Calculated properties

With hybrid DFT (HSE06), we obtain for SrB6 (Pm-3m) (remark: doubtful) a computed band gap of 0.48 eV. In the lab, it shows a band gap of 1.0 eV (cubic hexaboride (CaB6 type), 20 K, ARPES).
Calculations on Zr₃Si₂GeN₈ (Cm) (at 10 GPa) with GW (G0W0 from PBEsol) yield a computed band gap of 1.24 eV.
With rev-vdW-DF2, we obtain for GaSe (Fm3̄m) a computed band gap of 0.00 eV. In experiments on GaSe (hexagonal), the band gap is 2.03 eV (298 K).
With SCAN+rVV10, we obtain for CTe₂ (Pa3̄) a computed band gap of 1.27 eV.
With HSE03, we obtain for Cu (Im3̄m) a computed band gap of 0.00 eV. As measured, Cu (Fm-3m) has a band gap of 0 eV (a metal, no gap).
With hybrid DFT (HSE06), we obtain for Zn₃Mn₃Se₂Te₄ (P3m1) (remark: doubtful: the run may have ended in a false, metastable or unconverged electronic or spin state) a computed band gap of 0.56 eV.
With DFT-PBEsol, we obtain for ordered Sn₀.₂₅Ge₀.₇₅S₀.₅Te₀.₂₅Se₀.₂₅ (Cm) (at 1.5 GPa) a computed band gap of 0.00 eV.
Calculations on Ca₄ZnSn₂ (R3̄m) with hybrid DFT (HSE06) yield a computed band gap of 0.00 eV.
With HSE12s, we obtain for ScCu₄As₂ (P4₂/mnm) a computed band gap of 0.00 eV.
Calculations on Li3VO4 (C2/m) with hybrid DFT (HSE06) yield a computed band gap of 2.19 eV. Experiment gives Li3VO4 (Pmn21) an optical gap of 3.87 eV (single crystal, UV-visible transmission edge).
With DFT (LDA), we obtain for ordered Cs₁.₅K₁.₅H₂F (C2) a computed band gap of 2.70 eV.
Calculations on ordered LaInO₂I₁.₅Br₀.₅ (I4mm) with GW (G0W0 from HSE06) yield a computed band gap of 1.95 eV.
With r²SCANh, we obtain for Mg4Nb2S9 (P63/m) a computed band gap of 2.47 eV.
With B3LYP, we obtain for ordered Cd₀.₅Hg₀.₅S₀.₅Se₀.₅ (Ima2) (+3% biaxial strain in the (001) plane) a computed band gap of 1.01 eV.
With RS-DDH, we obtain for C₂₀H₁₂F₂N₄O₄ (C2/c) (+1.5% biaxial strain in the (100) plane, other dimensions held) a computed band gap of 3.76 eV.
With WC, we obtain for AsNO (Cc) a computed band gap of 2.73 eV.